Computed values

1. TaV5Rh2 in P-4m2: DFT-r2SCAN rigidity modulus 113 GPa, elastic modulus 291 GPa, Poisson's ratio ν 0.29, density ρ 9.50 g/cm³, K 232 GPa, universal anisotropy index A^U 0.35
2. tetragonal PaMnNSe₂ in P4/nmm, tetragonal: DFT-r2SCAN shortest Pa–N bond length 2.28 Å, shortest Mn–Se bond length 2.63 Å
3. orthorhombic AuPt₂Sc₅ in Pbam, orthorhombic: DFT-r2SCAN average Bader volume per Sc atom 11.8 Å3, average Bader volume per Pt atom 33.8 Å3, average Bader volume per Au atom 34.7 Å3
4. BaCu2GeS4 in I-42m: DFT-r2SCAN atomic volume 21.4 A^3/atom; vs expt.: BaCu2GeS4 (P31): volume 21.65 Å³/atom (diffraction)